In experiments on GeO2 (rutile, P42/mnm), the band gap is 4.68 eV. Calculations on ideal β-cristobalite GeO2 with PBE+D3(BJ) yield a calculated E_g^dir of 2.475 eV.

With DFT-PBE, we obtain for Mg2Pb4S5Se (P3m1) a calculated E_g^dir of 1.651 eV.

Experiment gives La2O3 (C-form, Ia-3) an optical gap of 5.6 eV (film, onset of strong absorption, UV absorption edge). With DFT-PBEsol, we obtain for La2O3 (P-3m1) (lattice parameters set to Nd2O3 values) a calculated E_g^dir of 3.782 eV.

Measurements on unstrained CuI (F-43m) find a band gap of 2.95 eV. With HSE03, we obtain for CuI (P3m1) (+2% biaxial strain in the (0001) plane) a calculated E_g^dir of 2.755 eV.

Calculations on ordered In0.25Ga0.75Te (P3m1) with HSE06@PBE yield a calculated E_g^dir of 0.840 eV.

With DFT (LDA), we obtain for ordered Sc0.5Ga0.5N (P-4m2) a calculated E_g^dir of 2.989 eV.

Calculations on Bi3AlO6 (R3) with DFT-PBE yield a calculated E_g^dir of 2.555 eV.

Calculations on CuAu-I Al0.5Ga0.5As with HSE06@PBE yield a calculated E_g^dir of 2.016 eV.

With DFT-PBE, we obtain for In4AlBN6 (P3m1) a calculated E_g^dir of 0.157 eV.

With DFT-PBE, we obtain for HfSiO4 (Fmmm) a calculated E_g^dir of 4.289 eV.

Calculations on GeF2 (P2_12_12_1) (uniaxial strain ∥ [001]: +4.5%, transverse dimensions constant) with HSE06@PBE yield a calculated E_g^dir of 5.570 eV.

With DFT (LDA), we obtain for InGaSeTe (P-6m2) (remark: doubtful: the gap is so narrow that the bands may be crossed or inverted) a calculated E_g^dir of 0.117 eV.

Experiment gives unstrained GaN (hexagonal, P63mc) a band gap of 3.44 eV (298 K). With PBEsol+D3(BJ), we obtain for wurtzite GaN (P63mc) (+1.5% biaxial strain in the (0001) plane) a calculated E_g^dir of 1.755 eV.

With DFT-PBEsol, we obtain for W2MoO9 (P-3m1) (+1.5% isotropic strain within the (0001) plane) a calculated E_g^dir of 0.456 eV.

When CuCl (sphalerite, F-43m) is measured, the band gap is 3.4 eV (4.2 K, direct). Calculations on beta-CuCl with DFT-r2SCAN yield a calculated E_g^dir of 1.031 eV.

With DFT-PBE, we obtain for ScGaAl2N4 (P-42m) a calculated E_g^dir of 3.432 eV.